First-principles data

CuHgSBr (Pmma) by revTPSS -> computed smallest direct gap 0.569 eV
PbBaZr2O6 (P4/mmm, #123), +2% uniaxial strain along [100], other dimensions held by GLLB-SC -> computed smallest direct gap 6.036 eV
Ge2Sc2Te5 (P-3m1, #164), +2% biaxial strain in the (0001) plane by DFT (r2SCAN) -> computed smallest direct gap 0.730 eV
Li5NCl2 (R-3m, #166), -0.75% uniaxial strain along [1-100] by hybrid DFT (HSE06) -> computed smallest direct gap 3.216 eV
HInO2 (Pmn2_1, #31) by B3LYP -> computed smallest direct gap 3.991 eV; vs measured: optical gap 3.7 eV (at an unstated temperature, by diffuse reflectance, on a powder)
InGaN2 (P3m1, #156) by hybrid DFT (HSE06) -> computed smallest direct gap 1.266 eV; vs measured: In0.5Ga0.5N (alloy, wurtzite, P63mc): band gap 1.75 eV (film, 295 K, optical absorption)
rutile tin dioxide (P4_2/mnm, #136) by DFT (LDA) -> computed smallest direct gap 0.822 eV; vs measured: band gap 3.6 eV (bulk)
WO3 (P4/nmm), +3% shear strain between [001] and [110] by DFT-PBE -> computed smallest direct gap 0.592 eV; vs measured: unstrained WO3 (P21/c): smallest direct gap 3.5 eV (direct optical gap, photoelectrochemical)
CaNb2O6 (Pbcn) by DFT (LDA) -> computed smallest direct gap 3.705 eV
strontium gallium tantalate (I4/m, #87) by HSE06@PBE -> computed smallest direct gap 5.922 eV
GeBi2Se2Te2, sheet by HSEsol -> computed smallest direct gap 0.915 eV
tantala (Cmmm, #65), +3% biaxial strain in the (001) plane by HSE06@PBE -> computed smallest direct gap 4.544 eV; vs measured: unstrained Ta2O5 (Amm2): band gap 4.0 eV (powder, diffuse reflectance)